Simulation summary

compound; symmetry; case; theory; result; experiment
monoclinic LiCuClBr; Pm; superlattice, 1/1 stacking; DFT (PBEsol); static k value 5.9; -
orthorhombic Cu2NiSn; Cmcm; -; DFT (PBE); formation energy per atom -0.06 eV per atom; Cu2NiSn (alloy, Fm-3m): formation enthalpy -56.39 kJ/mol (298 K, tin solution drop calorimetry)
CoNiAs2; P-3m1; -; DFT (PBEsol); mean density of states in a window of roughly ±0.4 eV centred on E_F 0.687 states/eV per atom; -
trigonal ordered Hf0.5Ti0.5TaNbC3; P3m1; superlattice, 2/2 stacking; PET-OMat-S (machine-learned potential); atomic volume 11.3 A^3/atom; -